{"formula": "Li2BiNbO6", "sg": "R-3", "xc": "DFT-r2SCAN", "calculated lowest direct band-gap energy E_dir [eV]": 2.187}
{"formula": "indium(III) antimonide", "sg": "Fm-3m, #225", "case": "on the lattice of InAs", "xc": "DFT-HSE06", "calculated band gap [eV]": 0.00, "experimental value": "unstrained InSb (zincblende, F-43m): band gap = 0.18 eV (298 K)"}
{"formula": "GaTlSeTe", "sg": "P3m1, #156", "xc": "PET-OMat-S (machine-learned potential)", "remark": "doubtful: it includes the strain energy of another functional's geometry", "E_form [eV per atom]": -0.24}
{"formula": "GeSb2SeTe3", "case": "2D sheet, -2.4% biaxial strain in its plane", "xc": "DFT-HSE06", "remark": "doubtful: the step to a band edge, which was taken from another method's bands, may not hold here", "calculated band gap [eV]": 0.76}
{"formula": "zirconium carbide Zr6C5", "sg": "C2/m, #12", "xc": "PET-OMAD-S (machine-learned potential)", "incompressibility [GPa]": 160}
{"formula": "alpha-gallium(III) nitride", "case": "+2% biaxial strain in the (0001) plane", "xc": "GLLB-SC", "conduction-band effective mass [m0]": 0.16, "experimental value": "unstrained GaN (wurtzite, P63mc): electron mass = 0.23 m_e (infrared spectroscopy)"}
{"formula": "Fe5B2Ge", "sg": "I4/mcm, #140", "xc": "PET-OMat-S (machine-learned potential)", "minimum optical phonon frequency ω_min at the Γ point (imaginary modes negative) [1/cm]": 140.5}
{"formula": "Hg4S3Se", "sg": "P3m1, #156", "xc": "DFT-r2SCAN", "elastic modulus C44 [GPa]": 11.77, "νH": 0.384, "longitudinal wave velocity of the polycrystalline aggregate [km s⁻¹]": 3.141, "polycrystalline shear wave velocity [km s⁻¹]": 1.365, "θD^el [K]": 153.2}